1. GaB4N3P2 (R3m), +3% biaxial strain parallel to (0001), zero out-of-plane strain: PET-OMAD-S (machine-learned potential) E_strain 22.87 meV/atom, average in-plane normal stress (+ tensile, − compressive) 12.46 GPa
2. SnSSe (P6_3mc), (0001)-plane biaxial strain: +1.6%: GW (G0W0@PBE) calculated band-gap energy 1.03 eV [experimental value: SnSSe (alloy, P-3m1): band gap 1.59 eV (nanostructure, diffuse reflectance)]
3. Sc2H3P3O9 (P6_3/m), (0001)-plane biaxial strain: -0.75%: CHGNet 0.3.0+D3(BJ) (machine-learned potential) atomic volume 13.0 Å^3/atom [experimental value: unstrained Sc2H3P3O9 (P63/m): volume 13.52 Å³/atom (293 K, diffraction)]
4. SnGe2O6 (C2): PBEsol atomic volume 14.7 Å^3/atom
5. Ta3Mo5 (Pmmm), -1.5% biaxial strain in the (010) plane: PBEsol atomic volume 15.9 Å^3/atom
6. NiCu (Pm-3m): PBEsol compression modulus 193 GPa
7. CoGe2 (Cmce), at 8 GPa: LDA calculated band-gap energy 0.00 eV [experimental value: CoGe2 (phase not stated) at ambient pressure: band gap 0 eV (metallic, no gap)]
8. spinel Rh2MgO4 (Fd-3m): r²SCAN m_e* 0.63 m0